Simulation summary

DFT-PBEsol run on monoclinic aluminum orthoniobate [C2/m] finished: average volume per atom = 11.7 Å³/atom
DFT-PBE run on wurtzite carborundum, N_C center, 1 in 18 (remark: doubtful) finished: total magnetization of the cell = 0.000 Bohr magnetons, maximum local spin moment = 0.000 Bohr magnetons
HSE06@PBE run on trigonal MgZn5Se3Te3 [P3m1], neutral Se_i center, 36-atom cell finished: calculated largest spacing between adjacent energy levels near the Fermi level = 1.379 eV, calculated highest occupied to lowest unoccupied eigenvalue gap = 1.379 eV
PBE+rVV10L run on rhombohedral SnBiSbTe4 [R3m], sheet, 1 layer (remark: doubtful) finished: ionisation energy = 4.99 eV
PBE+D3 run on wurtzite CdS [P63mc], (10-10) surface, 14.5 Å film finished: CBM depth below vacuum = 4.62 eV [measured: CdS (P63mc): electron affinity 4.5 eV]
SevenNet-l3i5+D3(BJ) (machine-learned potential) run on tetragonal Sr8H8Br7Cl [P4mm], far pair finished: defect pairing energy (negative when pairing is favourable) = -0.006 eV
DFT-PBEsol run on trigonal Ag2CuIn [P3m1], (11-20) facet, 8.9 Å film finished: surface energy σ = 0.69 J m-2
DFT-r2SCAN run on beta-molybdenum diboride, neutral Vac_B center (site 1 of 2), 24-atom cell, Mo-rich finished: defect formation energy = 2.11 eV
DFT-PBEsol run on trigonal Cd3SSe2 [P3m1], Al_Cd center (site 6 of 6), 1 in 18 finished: lattice parameter a = 4.245 Å, lattice parameter c = 20.76 Å, ⟨d⟩ from the doped site to its 4 NNs = 2.429 Å, per-atom volume change ΔV/V_0 = -0.267 %
DFT (LDA) run on monoclinic GeBiSbTe4 [Cm], sheet, 2 layers (remark: doubtful) finished: work function φ = 5.42 eV
SevenNet-l3i5 (machine-learned potential) run on cubic K2SiF6 [Fm-3m], neutral K vacancy, 36-atom cell, from the pure elements finished: defect formation energy = 4.91 eV
optB88-vdW run on tetragonal tin antimonide (SnSb) [I-4m2] finished: DOS within ~0.2 eV of E_F = 0.549 states/eV per atom
PBEsol+D3 run on orthorhombic LiB2C4 [Amm2], (010) facet, 3.9 Å film finished: DOS within ~0.2 eV of E_F = 0.490 states/eV per atom
r2SCAN+D3(BJ) run on rhombohedral GaAl4As4Sb [R3m], neutral Ga_Al center (site 3 of 4), 40-atom cell, from the pure elements finished: defect formation energy = 0.34 eV
PET-OMAD-S (machine-learned potential) run on tetragonal AlGaSb2 [P-4m2] finished: Debye temperature Θ_D from the average sound velocity = 257.3 K
DFT-r2SCAN run on BiPO4 [Cmcm] finished: average volume per atom = 13.4 Å³/atom [measured: BiPO4 (P21/m): volume 13.44 Å³/atom (diffraction)]
PET-OMat-S (machine-learned potential) run on ScGa2Al3N6 [C2/m] finished: average volume per atom = 9.4 Å³/atom
r2SCAN+D3(BJ) run on monoclinic Hf3TiS8 [P2/m] finished: average interlayer spacing = 5.819 Å
PBE0 run on trigonal ScGaAlN3 [P3m1], neutral Vac_Al center (site 2 of 2), 36-atom cell (remark: doubtful: the moment doesn't fit the electron count, so bands are partly filled on this k-mesh) finished: calculated largest spacing between adjacent energy levels near the Fermi level = 2.684 eV, calculated highest occupied to lowest unoccupied eigenvalue gap = 0.000 eV, total magnetization of the cell = 2 Bohr magnetons, maximum local spin moment = 0.347 Bohr magnetons
DFT (LDA) run on NbV3O8 [C222] finished: enthalpy of formation = -2.77 eV atom⁻¹
BLYP run on B1 lanthanum monoselenide finished: DOS within ~0.2 eV of E_F = 0.654 states/eV per atom, mean magnitude of the group velocity on the Fermi surface = 6.364 10⁵ m/s
PET-OMat-S (machine-learned potential) run on rhombohedral BeZnS2 [R3m] finished: average volume per atom = 17.3 Å³/atom
DFT-r2SCAN run on Cs6InAs3 [P21/m], (010) surface, 12.9 Å film finished: CBM depth below vacuum = 1.30 eV
r2SCAN+rVV10 run on chalcostibite copper antimony disulphide [Pnma] finished: enthalpy of formation = -0.38 eV atom⁻¹ [measured: formation enthalpy -126.9 kJ/mol (powder, 298 K, EMF with a Cu+ solid electrolyte)]
r2SCAN+D3(BJ) run on tetragonal Ga3PAs2 [I-4m2], (100) facet, 4.0 Å film finished: CBM depth below vacuum = 3.64 eV
DFT-PBEsol run on rhombohedral MnCo3 [R-3m] finished: total magnetic moment per atom = 1.95 μB/atom [measured: Co0.75Mn0.25 (alloy, Fm-3m): saturation moment per atom 0.5 μB (magnetisation)]
r2SCAN+D4 run on fcc aluminium, (001) facet, 6.0 Å film (remark: doubtful) finished: DOS within ~0.2 eV of E_F = 0.327 states/eV per atom
PET-MAD-S 1.6 (machine-learned potential) run on monoclinic Mg2Zn2HF7 [Cm] finished: enthalpy of formation = -2.86 eV atom⁻¹
vdW-DF-cx run on wurtzite zinc monoxide [P63mc], (10-10) facet, 8.5 Å film finished: CBM depth below vacuum = 4.94 eV [measured: electron affinity 4.6 eV ((10-10) face)]
DFT-PBEsol run on In2GaAlSb3As [Cm] finished: enthalpy of formation = -0.12 eV atom⁻¹
DFT-PBEsol run on tetragonal Ca2TiGeN4 [I-4] finished: enthalpy of formation = -1.09 eV atom⁻¹
DFT-PBE run on alpha-gallium sesquioxide finished: lattice parameter a = 5.066 Å, lattice parameter c = 13.64 Å, ρ = 6.160 g/cm^3, average nearest-neighbour interatomic distance = 1.955 Å, shortest interatomic contact = 1.955 Å [measured: a = 4.979, c = 13.429 Å (α (corundum type), 297 K, X-ray diffraction), density 6.46 g/cm³ (α)]